Computed values

Crystal, Space group, System, Functional, Remark, Result, experimental value
manganese iodide, -, nanosheet, r2SCAN meta-GGA, not the ground state, largest spin moment on one atom 4.361 μB, -
MnCoAs, P4/nmm, (001) in-plane biaxial strain of +1%, DFT (PBEsol), -, "largest spin moment on one atom 2.974 μB; energy relative to the unstrained cell 2.078 meV/atom; mean in-plane stress, positive in tension 2.687 GPa", -
MgNiAsCl, P-6m2, -, DFT (PBEsol), doubtful, largest spin moment on one atom 0.548 μB, -
La5Fe6Co13, R-3m, -, DFT (PBE), -, largest spin moment on one atom 2.490 μB, -
ScMn6GaGe5, P-6m2, -, DFT (PBE), -, largest spin moment on one atom 2.030 μB, -
Sc2VC4, Ibam, -, DFT (PBE), -, largest spin moment on one atom 0.330 μB, -
vanadium ditelluride, -, nanosheet, HSE06 hybrid DFT, -, largest spin moment on one atom 1.502 μB, -
LiFeTiO4, Imma, -, PBE+U, -, largest spin moment on one atom 4.270 μB, -
RbFeGaF6, Imma, -, r2SCAN meta-GGA, -, largest spin moment on one atom 3.700 μB, -
TiRuO4, P21/c, (010) in-plane biaxial strain of +3%, HSE06 hybrid DFT, -, largest spin moment on one atom 1.223 μB, -
Nb3Fe2CoB, Fd-3m, -, DFT (PBE), -, largest spin moment on one atom 1.930 μB, -
CoZnO2, P-4m2, -, AM05, -, largest spin moment on one atom 2.226 μB, -
MnNi, Amm2, -, DFT-LDA, -, largest spin moment on one atom 2.280 μB, -
CdMnS2, R3m, -, DFT (PBE), not the ground state, largest spin moment on one atom 4.153 μB, -
nickel(II) chloride, -, "nanosheet, biaxial in-plane strain ε = +2.4%", DFT (PBEsol), -, "largest spin moment on one atom 1.455 μB; energy relative to the unstrained cell 7.369 meV/atom; mean in-plane stress, positive in tension 1.607 N/m", -
LiFeF4, I41/amd, -, PBE+U, not the ground state, largest spin moment on one atom 4.486 μB, -
Bi2Cr3SbO9, C2/m, -, PBE+U, -, largest spin moment on one atom 2.910 μB, -
CdMnTe2, R3m, -, PBE0, not the ground state, largest spin moment on one atom 4.526 μB, -
MnFe4B2Si, I4/mcm, -, DFT (PBE), -, largest spin moment on one atom 2.150 μB, -
SrV2Ta2O9, Cmc21, -, PBE+U, -, largest spin moment on one atom 1.930 μB, -
Eu2Mn15Ga2C3, R-3m, -, PBE+U, -, largest spin moment on one atom 6.620 μB, -
VP2O7, P21, -, PBE+U, -, largest spin moment on one atom 1.023 μB, -
iron(II) oxide, I-4m2, -, HSEsol, -, largest spin moment on one atom 3.031 μB, "FeO (Fm-3m): ordered moment 4.03 μB (for Fe, for the composition Fe₀.₉₉O, at 8 K, by neutron diffraction, on a powder)"
rutile vanadium dioxide, -, -, PBEsol+U, -, largest spin moment on one atom 0.974 μB, -
ordered Ba0.5Ca0.5CrO3, P4/mmm, -3% biaxial (001) strain at constant perpendicular cell length, DFT (PBEsol), not the ground state; doubtful, largest spin moment on one atom 1.133 μB; energy relative to the unstrained cell 23.17 meV/atom, -
LiVCl4, I41md, -, r2SCAN meta-GGA, -, largest spin moment on one atom 1.870 μB, -
Sr3Os2MnO9, Cmcm, -, r2SCAN meta-GGA, -, largest spin moment on one atom 4.330 μB, -
CoCrS2Br2, -, "sheet, +1% biaxial strain in its plane", DFT (PBEsol), -, largest spin moment on one atom 2.622 μB, -
Ti2NbVO8, Cm, (001) in-plane biaxial strain of +2%, PBE+U, -, largest spin moment on one atom 1.189 μB, -
filled skutterudite SrFe4Sb12, -, -, r2SCAN+rVV10, -, largest spin moment on one atom 0.858 μB, -
Ti3TaO8, Immm, -, DFT (PBEsol), -, largest spin moment on one atom 0.136 μB, -
β-manganese pyrovanadate, -, under uniaxial strain of -2.4% in the [010] direction, DFT (PBE), -, "largest spin moment on one atom 4.120 μB; energy relative to the unstrained cell 1.969 meV/atom; uniaxial stress, positive in tension -2.003 GPa", "unstrained Mn2V2O7 (alpha, triclinic, P-1): ordered moment 5.19 μB (single crystal, for Mn, 4 K, single-crystal neutron diffraction refinement)"